Computed values

We ran PBE on rock-salt HfC (space group Fm-3m, no. 225) and found that its crystal density is 12.56 g cm⁻³, its mean nearest-neighbor separation is 2.326 Å, its length of lattice vector a is 4.652 Å and its average Hf-site bond length (6 nearest neighbors) is 2.326 Å. When HfC (Fm-3m) is measured, the density is 12.67 g/cm³ (rock salt, theoretical density) and a = 4.636 Å (X-ray diffraction).

When hexagonal AlTl3 (space group P-6m2, no. 187) is calculated with PBE, the crystal density is 9.484 g cm⁻³, the mean nearest-neighbor separation is 3.217 Å, the length of lattice vector a is 3.436 Å, the c is 10.96 Å and the average Tl-site bond length (12 nearest neighbors) is 3.453 Å.

We ran PBE on cubic AlFe (space group Pm-3m, no. 221) ((001)-plane biaxial strain: -2%) and found that its crystal density is 5.837 g cm⁻³, its mean nearest-neighbor separation is 2.484 Å, its shortest bond length from Fe to its first coordination sphere is 2.484 Å, its maximum distance from Fe to its first-shell neighbors is 2.484 Å and its relative change in the (001) interplanar spacing is 2.422 %. As measured, unstrained AlFe (Pm-3m) has a density of 5.56 g/cm³.

When tetragonal Al3Ca2As3 (space group P4mm, no. 99) is calculated with PBEsol, the crystal density is 4.008 g cm⁻³, the mean nearest-neighbor separation is 2.835 Å, the length of lattice vector a is 4.158 Å, the c is 9.250 Å and the average Al-site bond length (12 nearest neighbors) is 3.004 Å.